Simulation summary

PbSiGe6 (space group I-4) by DFT-r2SCAN → volume 24.3 Å³ per atom
Sr4Cu3AgZn2 (space group Cm, No. 8) by DFT-PBEsol → volume 24.2 Å³ per atom
Rb2Ba2AsSb (space group P4mm, No. 99) by DFT-PBEsol → volume 45.5 Å³ per atom
Sn3Si2 (space group Imm2) by GFN1-xTB (tight binding) → volume 28.5 Å³ per atom
NbIr3 (space group P63/mmc) by AM05 → volume 14.6 Å³ per atom [measured: NbIr3 (Pm-3m): volume 14.72 Å³/atom (diffraction)]
LaPtPdAl2 (space group P4/nmm, No. 129) by DFT-r2SCAN → volume 19.6 Å³ per atom
FePd2Au (space group P4/mmm, No. 123) by PET-OMat-S (machine-learned potential) → volume 15.2 Å³ per atom
Sr3Al2Ge4 (space group C2/m, No. 12) by r2SCAN+D3(BJ) → volume 24.1 Å³ per atom